Crystal  Space group  Case  Theory  Calculated band gap [eV]  lab value
Al16In8N23  P3m1  nonmagnetic calculation  DFT (r2SCAN)  0.0  -
Pt3CaO6  Cmmm  -  hybrid DFT (HSE06)  1.1  -
MoVAlO7  Pnma  -  hybrid DFT (HSE06)  3.9  -
CdGe2O5  P-1  -  an optimally tuned hybrid with spin-orbit coupling  4.4  -
SiBr2Cl  C2/m  -  G0W0 with spin-orbit coupling  7.2  -
gallium  Fm-3m  -  DFT (r2SCAN)  0.0  Ga (Cmce): band gap 0 eV (a metal, no gap)
Al2Si2O7  C2/c  -  DD-RSH-CAM  9.8  -
Cd3ZnSe4  P-43m  -  DFT (r2SCAN)  1.2  -
Zn7RuO16  R-3  -  hybrid DFT (HSE06)  2.5  -
alpha-strontium cyanamide  -  -  hybrid DFT (HSE06)  4.8  -
V24Al7ScO72  P-1  -  hybrid DFT (HSE06)  3.9  -
Na2RbP  Pmmn  -  r²SCAN+rVV10  0.6  -
AuCu2Y4Sb8  P-4m2  -  r²SCAN+rVV10  0.0  -
Sr2AgO3  Immm  -  r²SCANh  0.8  -
RbSbClF3  Pbca  -  G0W0 with spin-orbit coupling  7.3  -
Al16Cu15AgSe24S8  P1  -  B3LYP  2.6  -
Co2P5O16  P2/c  -  hybrid DFT (HSE06)  0.5  -
SnMgAg2Se4  I-4  -  an optimally tuned hybrid with spin-orbit coupling  1.6  -
Ag5Cd3  C2/m  -  r²SCAN+rVV10  0.0  -
GaCdSbTe  R3m  -  hybrid DFT (HSE06)  0.7  -
Cd3BeS4  I-42m  start: r²SCAN  GW (G0W0 from r²SCAN)  3.2  -
Ga7ReB8F32  P1  -  hybrid DFT (HSE06)  3.3  -
Ir5LaSi2  Immm  -  DFT (r2SCAN)  0.0  -
NiTaRb2Se4  C2/c  -  hybrid DFT (HSE06)  2.4  -
MoZr3N6  Cmc21  -  hybrid DFT (HSE06)  2.5  -
Ga2GeS  I-42d  -  hybrid DFT (HSE06)  1.6  -
Ga15NiSi16O48  P31m  -  DFT (r2SCAN)  1.2  -
ScTi3N  Pm-3m  -  DFT (r2SCAN)  0.0  -
FeWP  Pnma  -  hybrid DFT (HSE06)  0.0  -
half-Heusler ScPdBi  F-43m  -  r²SCAN+rVV10  0.2  -
SnGa4Sb2Te  I-4  -  hybrid DFT (HSE06)  0.7  -
NaBa2ReO6  Fm-3m  -  hybrid DFT (HSE06)  3.3  -